Simulation summary

Q: What does DFT (r2SCAN) give for Mg3CoPd2Sn3 in P-62m?
A: The NN Co–Sn separation is 2.62 Å, the NN Pd–Sn separation is 2.78 Å and the NN Mg–Pd separation is 2.86 Å.

Q: What does DFT (r2SCAN) give for CaCdSnO4 in Imma, no. 74?
A: The electric field gradient Vzz at Sn is -10.5 ×10²¹ V/m² and the asymmetry parameter of the electric field gradient at Sn is 0.80.

Q: What does DFT (r2SCAN) give for Sc3N2 in R-3m?
A: The spectral reflectance R(λ) at 450 nm is 20 %, the spectral reflectance R(λ) at 550 nm is 31 %, the spectral reflectance R(λ) at 633 nm is 39 % and the spectral reflectance R(λ) at 650 nm is 40 %.

Task: estimate the r2SCAN+rVV10 result for Sr2Au2Bi3 in C2/m, no. 12.
Answer: calculated band gap with SOC 0.00 eV

Q: What does r2SCAN+rVV10 give for YbMg2Bi2 in P-3m1, no. 164?
A: The G-modulus is 27.4 GPa, the Young's modulus E is 67.6 GPa, the Poisson's ratio (μ) is 0.23, the mass density is 7.27 g/cc, the K is 41.9 GPa and the A^U is 0.18.
Experiment gives it a bulk modulus of 38 GPa (resonant ultrasound spectroscopy).

Q: What does DFT (r2SCAN) give for Ni5GeP2 in Immm, no. 71?
A: The mean Bader effective charge QB of Ni is 0.09 e, the mean Bader effective charge QB of Ge is 0.09 e and the mean Bader effective charge QB of P is -0.28 e.

Q: What does DFT (r2SCAN) give for Sr3InAlSn2 in Imm2, no. 44?
A: The formation energy per atom is -0.66 eV atom⁻¹.

Q: What does r2SCAN+rVV10 give for FrDyTe4 in P4/nbm, no. 125 (remark: 4f levels left out)?
A: The energy above hull (E_hull) is 0.0 meV per atom, the mass density is 6.63 g/cc and the formation energy per atom including spin-orbit coupling is -1.095 eV atom⁻¹.

Task: estimate the r2SCAN+U result for Tl2CrPu3O12 in C2/m.
Answer: mean Bader effective charge QB of Tl 0.87 e, mean Bader effective charge QB of Cr 1.97 e, mean Bader effective charge QB of Pu 2.70 e and mean Bader effective charge QB of O -0.98 e

Task: estimate the r2SCAN+rVV10 result for BaLa5Te6 in C2/m, no. 12.
Answer: bulk modulus B 55 GPa

Task: estimate the r2SCAN+rVV10 shifted to the HSE06 gap result for C18H38N4O7 in C2.
Answer: threshold energy for direct absorption of 1 per micrometer 6.49 eV, calculated excess of the optical onset over the energy gap 0.13 eV, threshold energy for direct absorption of 10 per micrometer 6.51 eV, α at 589 nm (direct transitions only) 0.00 per μm and ideal solar cell efficiency η (thickness L = 0.5 μm, direct absorption) 0.0 %

Q: What does DFT (r2SCAN) give for LaFe2C3 in Cmcm, no. 63?
A: The electron occupation of the 5d subshell per lanthanum atom is 1.8, the band center ε_5d − EF of occupied La states is -3.41 eV, the electron occupation of the 4f subshell per lanthanum atom is 0.2, the band center ε_4f − EF of occupied La states is -2.05 eV, the electron occupation of the 3d subshell per iron atom is 6.7 and the band center ε_3d − EF of occupied Fe states is -2.81 eV.

Task: estimate the DFT (r2SCAN) result for Zr4Ti2Ga3N3 in C2/c, no. 15.
Answer: electron occupation of the 4p subshell per gallium atom 2.3, band center ε_4p − EF of occupied Ga states -2.74 eV, electron occupation of the 2p subshell per nitrogen atom 4.1 and band center ε_2p − EF of occupied N states -5.42 eV

Q: What does r2SCAN shifted to the HSE06 gap give for CaAgPO4 in Cmcm, no. 63?
A: The refractive index na at 589 nm is 1.76, the n (E ∥ b, λ = 589 nm) is 1.79 and the refractive index along the c axis at 589 nm is 1.78.

Task: estimate the hybrid DFT (HSE06) result for triplite lithium copper fluorosulfate.
Answer: calculated band-gap energy 4.36 eV

Q: What does r2SCAN+rVV10 give for Sr4As in Pm-3m, no. 221?
A: The NN Sr–As separation is 3.09 Å and the nearest-neighbour Sr–Sr distance is 4.36 Å.